First-principles data

Q: What does BLYP give for 2H-WS2 (space group P63/mmc)?
A: The calculated Eg^dir is 1.815 eV.
Measurements on it find a smallest direct gap of 1.97 eV (spectroscopic ellipsometry).

Task: estimate the GLLB-SC result for SnSSe (space group Cm).
Answer: calculated Eg^dir 1.555 eV